Calculated properties

Ti5VCo2 (space group #123)
functional: DFT-r2SCAN
average volume per atom: 14.7 Å³/atom

SrNbF6 (space group #225)
functional: DFT-r2SCAN
average volume per atom: 21.3 Å³/atom

K2UTaO6 (space group #225)
functional: DFT-r2SCAN
average volume per atom: 14.3 Å³/atom

LiVB4 (space group #191)
functional: DFT-r2SCAN
average volume per atom: 8.4 Å³/atom

paraelectric tin hexathiohypodiphosphate
functional: r²SCAN+rVV10
average volume per atom: 25.0 Å³/atom
expt.: volume = 22.66 Å³/atom (diffraction)

Li3Al6O8 (space group P-3m1)
functional: DFT-r2SCAN
average volume per atom: 9.0 Å³/atom

Nb6TcAu (space group #200)
functional: DFT-r2SCAN
average volume per atom: 17.5 Å³/atom

Nd5GeSb3 (space group #193)
functional: DFT-r2SCAN
average volume per atom: 28.9 Å³/atom

Hf2SnS5 (space group #156)
functional: DFT-PBE
average volume per atom: 27.8 Å³/atom

CeBeN2 (space group #122)
functional: DFT-r2SCAN
average volume per atom: 11.2 Å³/atom

indium monochloride (InCl) (space group #62)
functional: DFT-PBE
average volume per atom: 31.2 Å³/atom
expt.: InCl (P213): volume = 29.56 Å³/atom (diffraction)

SrCuScSe3 (space group #63)
functional: r²SCAN+rVV10
average volume per atom: 22.3 Å³/atom

Ti3Fe10Si7 (space group #139)
functional: DFT-PBE
average volume per atom: 11.1 Å³/atom

Li5Rh6B4 (space group P4/mmm)
functional: DFT-r2SCAN
average volume per atom: 11.4 Å³/atom

Nb3Fe3C (space group #227)
functional: DFT-r2SCAN
average volume per atom: 13.6 Å³/atom

CePtIn2 (space group Cmcm)
functional: DFT-r2SCAN
average volume per atom: 23.3 Å³/atom